Formula	Space group	System	Theory	Result	measured
K2O	P42/mnm	-	N12	average volume per atom 25.6 Å³/atom	K2O (Fm-3m): volume 22.22 Å³/atom (diffraction)
Ta2Si3C5	P3m1	-2.25% uniaxial strain along [0001], other dimensions held	rSCAN	density of states within about 0.2 eV of the Fermi energy 0.264 states/eV per atom	-
Ca2CdSnN	P4/mmm	-	r²SCAN	formation energy -0.58 eV/atom	-
SnHgSe2	R3m	-	TPSS	effective mass of electrons 0.38 m_0	-